DFT results

crystal, space group, system, functional, calculated band gap [eV], lab value
K2NiF4-type Sr₂VO₄, -, "(100)-oriented surface, thickness t = 7.6 Å", HSE06, 0.00, "Sr2VO4 (I4/mmm): band gap 0.2 eV (film, optical conductivity)"
SnGe₄S₃Te₂, "R3m, rhombohedral", "(112̄0)-oriented surface, thickness t = 4.0 Å", r2SCAN, 1.26, -
Nb₄NiAs, "P4/mcc, tetragonal", -, HSE06, 0.00, -
tetragonal rutile tin dioxide, -, -, r2SCAN+rVV10, 1.74, "band gap 3.7 eV (rutile, 0 K)"